First-principles data

Q: What does PBE+D3 give for ordered Cd₀.₂₅Zn₀.₇₅O in Cm, monoclinic?
A: The hole mass (harmonic mean over directions) is 0.263 m_e.

Task: estimate the PET-OMat-S (machine-learned potential) result for CoNiRu in Imm2, orthorhombic.
Answer: bulk modulus 204 GPa

When YCo5 (P6/mmm) is measured, the saturation moment per atom is 1.388 μB.
Q: What does DFT-LDA give for CaCu5-type YCo₅?
A: The magnetic moment is 1.07 μB per atom.

Q: What does GGA-PBEsol give for MgMoO4 in I41/amd (on the lattice of MgCrO4) (remark: without LO-TO splitting)?
A: The highest zone-center phonon is 1007 cm⁻¹.